DFT results

Crystal & Symmetry & System & Method & Result & measured \\
\hline
TaNbS$_{5}$ & I4mm & - & LDA & density of states within about 0.2 eV of the Fermi level 0.439 states/eV per atom & - \\
BaPbV$_{2}$Se$_{6}$ & P$\bar{6}$m2 & under 2 GPa pressure & GGA-PBE & density of states within about 0.2 eV of the Fermi level 0.803 states/eV per atom; spin polarisation near the Fermi level 74.43 %; largest spin moment on one atom 1.004 μB & - \\
PbHgSSe & Pmm2 & - & GGA-PBEsol & density of states within about 0.2 eV of the Fermi level 0.201 states/eV per atom; mean Fermi velocity 6.139 10⁵ m/s & - \\
TiFeCoCu & P4mm & - & GGA-PBE & density of states within about 0.2 eV of the Fermi level 0.735 states/eV per atom; mean Fermi velocity 2.076 10⁵ m/s; spin polarisation near the Fermi level -45.69 %; largest spin moment on one atom 1.946 μB & - \\
ReWTe4 & P-6m2 & - & LDA & density of states within about 0.2 eV of the Fermi level 0.571 states/eV per atom & - \\
TaNbAsP & Imm2 & - & LDA & density of states within about 0.2 eV of the Fermi level 0.163 states/eV per atom; mean Fermi velocity 3.291 10⁵ m/s & - \\
MnRh2Ge & Fm-3m & on the lattice of MnCo2Ge & GGA-PBE & density of states within about 0.2 eV of the Fermi level 0.516 states/eV per atom; mean Fermi velocity 3.711 10⁵ m/s; spin polarisation near the Fermi level -12.59 %; largest spin moment on one atom 3.387 μB & - \\
HfTaTi$_{2}$Si$_{4}$ & Pmm2 & - & r²SCAN & density of states within about 0.2 eV of the Fermi level 0.470 states/eV per atom & - \\
fcc iridium & Fm$\bar{3}$m & +0.75% biaxial strain parallel to (111) & GGA-PBE & density of states within about 0.2 eV of the Fermi level 0.969 states/eV per atom; mean Fermi velocity 7.588 10⁵ m/s; energy relative to the unstrained cell 3.681 meV/atom; mean in-plane stress, positive in tension 5.455 GPa & - \\
CoPd3 & P63/mmc & on the lattice of CoNi3 & LDA & density of states within about 0.2 eV of the Fermi level 1.139 states/eV per atom; spin polarisation near the Fermi level -47.30 %; largest spin moment on one atom 1.681 μB & unstrained CoPd3 (alloy, Fm-3m): ordered moment = 2 μB (for Co, neutron diffuse scattering) \\
WReS$_{4}$ & P$\bar{6}$m2 & - & GGA-PBE & density of states within about 0.2 eV of the Fermi level 0.486 states/eV per atom; spin polarisation near the Fermi level 27.11 %; largest spin moment on one atom 0.524 μB & - \\
A15 V$_{3}$Au & - & - & vdW-DF-cx & density of states within about 0.2 eV of the Fermi level 1.764 states/eV per atom & - \\
1T-platinum diselenide & - & uniaxial [1$\bar{1}$00] strain of +2.4% & LDA & density of states within about 0.2 eV of the Fermi level 0.253 states/eV per atom; energy relative to the unstrained cell 4.167 meV/atom; uniaxial stress, positive in tension 2.864 GPa & - \\
Au$_{2}$Bi$_{2}$PNCl$_{2}$ & R3m & under 4.5 GPa pressure & rVV10 & density of states within about 0.2 eV of the Fermi level 0.299 states/eV per atom & - \\
Fe$_{3}$Co$_{2}$Pd & P4/mmm & - & GGA-PBE & density of states within about 0.2 eV of the Fermi level 0.698 states/eV per atom; spin polarisation near the Fermi level -58.67 %; largest spin moment on one atom 2.887 μB & - \\
K$_{2}$Au$_{3}$ & Immm & ε$_{biax}$ = +3.6% in the (001) plane, all other strains zero & GGA-PBEsol & density of states within about 0.2 eV of the Fermi level 0.213 states/eV per atom; energy relative to the unstrained cell 26.54 meV/atom; mean in-plane stress, positive in tension 4.312 GPa & - \\